DFT results

[PBEsol] C15 Ni2Hf (space group Fd-3m) (remark: without LO-TO splitting): maximum zone-center phonon frequency (no LO-TO splitting) = 360 cm⁻¹
[PBEsol] K3AgCl4 (space group Pm-3m): polycrystalline shear modulus in the Voigt-Reuss-Hill approximation = 10.78 GPa, modulus of elasticity (Hill average) = 28.15 GPa, highest zone-center phonon frequency of the computed cell = 195.5 cm⁻¹, Hill-averaged Poisson ratio = 0.306, longitudinal sound speed in the polycrystalline material = 3.715 km s⁻¹, polycrystalline shear wave velocity = 1.966 km s⁻¹
[PBEsol] face-centered cubic elemental silver, +0.75% (001) biaxial strain (remark: doubtful): density of states within about 0.2 eV of the Fermi energy = 0.265 states/eV per atom
[PBEsol] RhNaRb2F6 (space group Fm-3m): electron effective mass = 1.84 m₀
[revPBE+D3(BJ)] ZnBa (space group Pm-3m): average volume per atom = 32.8 Å³/atom
[PBEsol] La3Ca (space group Pm-3m): incompressibility = 26 GPa
[PBEsol] NaCl-type strontia: calculated minimum direct energy gap = 3.319 eV; vs measured: smallest direct gap 5.79 eV (NaCl structure, 2 K, at X)
[LDA] anti-rutile dititanium nitride: average volume per atom = 11.8 Å³/atom; vs measured: volume 12.37 Å³/atom (diffraction)
[HSE06@PBE] hexagonal Na3P (space group P63/mmc): calculated band gap Eg = 1.15 eV
[PBE] YTe (space group P-6m2) (remark: without LO-TO splitting): maximum zone-center phonon frequency (no LO-TO splitting) = 171 cm⁻¹
[PET-OMAD-S (machine-learned potential)] Cd2SrSi2 (space group P-3m1): average volume per atom = 24.3 Å³/atom
[GW (G0W0@PBE)] AlSrSiH (space group P3m1), (0001) in-plane biaxial strain of -2.25%, no out-of-plane cell relaxation: calculated minimum direct energy gap = 1.796 eV
[r²SCAN] HfAu2Ga (space group Fm-3m): density of states within about 0.2 eV of the Fermi energy = 0.306 states/eV per atom, mean Fermi velocity ⟨vF⟩ = 8.658 10⁵ m/s
[PET-OMAD-S (machine-learned potential)] MoWC (space group Pmn21): polycrystalline shear modulus in the Voigt-Reuss-Hill approximation = 135.7 GPa, modulus of elasticity (Hill average) = 354.5 GPa, Hill-averaged Poisson ratio = 0.306, longitudinal sound speed in the polycrystalline material = 6.066 km s⁻¹, polycrystalline shear wave velocity = 3.207 km s⁻¹, ΘD (elastic) = 463.1 K
[EAM (force field)] L11 CuPt, at a pressure of 15 GPa: average volume per atom = 11.9 Å³/atom
[PBEsol] IrRu3 (space group Pm-3m): calculated density = 15.20 g/cc, ⟨dNN⟩ = 2.674 Å, unit-cell parameter a = 3.782 Å, Ir–neighbour distance averaged over the 12 closest atoms = 2.674 Å, Ru–neighbour distance averaged over the 12 closest atoms = 2.674 Å
[PBEsol] Ag2Na (space group Fd-3m), +1% (001) biaxial strain: electrical resistivity at 300 K = 5.4 μΩ·cm
[PBEsol] MgBe2N2 (space group P-3m1) (remark: without LO-TO splitting): maximum zone-center phonon frequency (no LO-TO splitting) = 795 cm⁻¹
[r²SCAN] δ′-niobium mononitride: electrical resistivity at 300 K = 18.1 μΩ·cm; vs measured: NbN (fcc, Fm-3m): resistivity 78 μΩ cm
[PBEsol] Na2Te (space group Fm-3m): unit-cell parameter a = 7.252 Å, calculated density = 3.022 g/cc, ⟨dNN⟩ = 3.140 Å, Na–neighbour distance averaged over the 4 closest atoms = 3.140 Å; vs measured: a = 7.328 Å (cubic), density 2.9 g/cm³
[PET-OMAD-S (machine-learned potential)] Zr4CN3 (space group P4/mmm): heat of formation = -1.74 eV atom⁻¹
[PBE+D3(BJ)] 2H-SnS2 (space group P-3m1), at 4.5 GPa: unit-cell parameter a = 3.618 Å, c lattice constant = 5.379 Å, calculated density = 4.977 g/cc, ⟨dNN⟩ = 2.557 Å, d_min(Sn–first shell) = 2.557 Å, longest Sn bond length in the first coordination shell = 2.557 Å; vs measured: SnS2 (CdI2 type (C6), P-3m1) at ambient pressure: a = 3.645 Å; SnS2 (hexagonal, P-3m1) at ambient pressure: density 4.51 g/cm³
[PBEsol] HfSiC2 (space group R3m), +1% strain applied along the [0001] axis (remark: doubtful): electron effective mass = 0.43 m₀
[PBE] hcp rhenium (space group P63/mmc): mean Fermi velocity ⟨vF⟩ = 5.396 10⁵ m/s